{"compound": "Pb4SSe2Te", "space_group": "P2/m", "method": "LDA", "energy of formation [eV/atom]": -0.50}
{"compound": "Ag2Au", "space_group": "Immm", "method": "rSCAN", "energy of formation [eV/atom]": -0.06}
{"compound": "MgBeO2", "space_group": "Cm", "method": "MS0", "mean electron mass [m_e]": 0.44}
{"compound": "LuCo4Au", "space_group": "F-43m", "method": "PBEsol", "remark": "without LO-TO splitting", "top optical phonon [cm-1]": 298}
{"compound": "ordered Ba0.5Sr0.5O2", "space_group": "Pmmm", "system": "1 + 1 superlattice", "method": "PBEsol", "static permittivity": 12.2}
{"compound": "BiSI", "space_group": "P3m1", "measured": "BiSI (Pnma): volume = 29.62 Å³/atom (diffraction)", "method": "rVV10", "volume [Å³/atom]": 33.3}
{"compound": "K2CdBr2Cl2", "space_group": "C2/m", "method": "HSE06", "energy of formation [eV/atom]": -1.63}
{"compound": "HfCu4Al", "space_group": "F-43m", "method": "PBEsol", "energy of formation [eV/atom]": -0.20}
{"compound": "SnPbGe2", "space_group": "Pmc21", "system": "+1.6% biaxial strain in the (001) plane", "method": "r2SCAN", "lattice constant a [Å]": 4.462, "lattice constant b [Å]": 7.741, "lattice constant c [Å]": 7.191, "density [g/cm³]": 6.299, "mean distance to the nearest neighbour [Å]": 2.702, "shortest distance from Sn to its first shell of neighbours [Å]": 2.679}
{"compound": "ScSbCr2O6", "space_group": "R3", "method": "r2SCAN", "remark": "not the ground state", "volume [Å³/atom]": 11.1}
{"compound": "MgGa2SiN4", "space_group": "Pmm2", "method": "HISS", "calculated band gap [eV]": 3.81}
{"compound": "EuAg2GaGe", "space_group": "I4mm", "method": "PBEsol", "density [g/cm³]": 8.468, "mean distance to the nearest neighbour [Å]": 2.666, "lattice constant a [Å]": 4.335, "lattice constant c [Å]": 10.64, "mean distance from the Eu site to its 16 nearest neighbours [Å]": 3.365}
{"compound": "BaSr2Zn", "space_group": "I4/mmm", "method": "PBEsol", "bulk modulus [GPa]": 16}
{"compound": "Mg4RhAu", "space_group": "P4/mmm", "system": "on the lattice of Mg4RhCu", "method": "r²SCAN+SOC", "calculated band gap [eV]": 0.00}
{"compound": "ZrGa2", "space_group": "P6/mmm", "system": "+3% shear strain between [0001] and [11-20]", "method": "PBEsol", "density of states within about 0.2 eV of the Fermi level [states/eV per atom]": 0.189, "energy relative to the unstrained cell [meV/atom]": 4.317, "shear stress [GPa]": 2.664}
{"compound": "ordered Cd0.5Hg0.25Zn0.25S", "space_group": "R3m", "method": "PBEsol", "hole mass (harmonic mean over directions) [m_e]": 0.223, "shear modulus (Hill average) [GPa]": 19.24, "Young's modulus (Hill average) [GPa]": 52.46, "elastic constant C11 [GPa]": 92.22, "elastic constant C12 [GPa]": 48.86}
{"compound": "tetragonal AgInSe2", "measured": "volume = 27.27 Å³/atom (diffraction)", "method": "PET-OMAD-S (machine-learned potential)", "volume [Å³/atom]": 27.3}
{"compound": "Na4BaP2", "space_group": "R-3m", "method": "HSE06", "density [g/cm³]": 2.734, "mean distance to the nearest neighbour [Å]": 2.952, "lattice constant a [Å]": 4.881, "lattice constant c [Å]": 25.72, "mean distance from the P site to its 10 nearest neighbours [Å]": 3.147}
{"compound": "NbO2", "space_group": "Pa-3", "method": "PBEsol+DMFT", "largest lasting moment of a d shell in the paramagnet [μB]": 0.429, "largest instantaneous moment of a d shell [μB]": 1.490, "mass enhancement of the quasiparticles": 1.515}
{"compound": "ScAu5", "space_group": "P-62m", "method": "HSE06", "calculated band gap [eV]": 0.00}
{"compound": "W2IrPt", "space_group": "P4/mmm", "method": "HSE06", "remark": "doubtful: it includes the strain energy of another functional's geometry", "energy of formation [eV/atom]": -0.27}
{"compound": "Cu2HgSiS4", "space_group": "Pc", "method": "r2SCAN", "remark": "without LO-TO splitting", "top optical phonon [cm-1]": 512}
{"compound": "HfTa2N", "space_group": "P4/nmm", "method": "r2SCAN", "remark": "without LO-TO splitting", "top optical phonon [cm-1]": 554}
{"compound": "Ge2Sc2S2Te3", "space_group": "R3m", "method": "vdW-DF3-opt1", "calculated smallest direct gap [eV]": 1.015}